Lattice constant a: calculated and measured

K2Sn2O3 (R-3m)
- calculated, LDA: 5.924 Å
- expt.: 6.001 Å (rhombohedral, X-ray diffraction)

Tl2SiF6 (Fm-3m)
- calculated, r²SCAN: 8.418 Å
- calculated, PBEsol: 8.41 Å
- expt.: 8.563 Å (293 K, powder X-ray diffraction)

Os2B3 (P63/mmc)
- calculated, r²SCAN: 2.928 Å
- expt.: 2.915 Å (neutron powder diffraction)

chromatite (CaCrO4)
- calculated, r²SCAN: 7.26 Å
- calculated, PBEsol: 7.226 Å
- calculated, PBE: 7.337 Å
- expt.: 7.25 Å (ZrSiO4 type)
- expt.: 7.242 Å (chromatite)
- expt.: 7.26 Å (H0_3 type)

LuPd2Sb (Fm-3m)
- calculated, r²SCAN: 6.694 Å
- calculated, PBEsol: 6.648 Å
- expt.: 6.626 Å (polycrystal, powder X-ray diffraction)

NaMnP (P4/nmm)
- calculated, PBE: 3.755 Å
- expt.: 4.086 Å (neutron powder diffraction)
- expt.: 4.07 Å (powder, 15 K, neutron diffraction)

CuVO3 (Im-3)
- calculated, r²SCAN: 7.213 Å
- expt.: 7.248 Å (polycrystal)

Na3Si17 (Fd-3m)
- calculated, LDA: 14.59 Å
- calculated, PBE: 14.79 Å
- calculated, PBE0: 14.68 Å
- expt.: 14.712 Å (clathrate-II, 300 K, synchrotron powder XRD)
- expt.: 14.717 Å (single crystal, X-ray diffraction from)

ScPtIn (P-62m)
- calculated, r²SCAN: 7.551 Å
- expt.: 7.546 Å (single crystal, single-crystal X-ray diffraction)

DyMn6Ge6 (P6/mmm)
- calculated, PBE: 5.187 Å
- expt.: 5.226 Å (diffraction)

Sr2NiO3Cl (P4/nmm)
- calculated, r²SCAN: 3.823 Å
- expt.: 3.839 Å (4 K, neutron powder diffraction)
- expt.: 3.856 Å (powder, synchrotron X-ray diffraction)

spinel Co2GeO4
- calculated, r²SCAN: 8.273 Å
- expt.: 8.318 Å (spinel, normal spinel)

pyrite-type MgTe2 (Pa-3)
- calculated, PBE: 7.105 Å
- calculated, PBEsol: 7 Å
- calculated, r²SCAN: 7.079 Å
- expt.: 7.025 Å (diffraction)

GdCo3B2 (P6/mmm)
- calculated, PBEsol: 4.973 Å
- calculated, LDA: 4.931 Å
- expt.: 5.066 Å (polycrystal, X-ray diffraction)
- expt.: 5.074 Å (diffraction)
- expt.: 5.058 Å (X-ray diffraction)
- expt.: 5.059 Å (298 K)

ErFe3B4O12 (R32)
- calculated, PBE+U: 9.609 Å
- expt.: 9.566 Å (296 K, diffraction)

Sr3MgIrO6 (R-3c)
- calculated, LDA: 9.453 Å
- expt.: 9.666 Å (K4CdCl6 type, powder, X-ray Rietveld refinement)
- expt.: 9.666 Å (powder)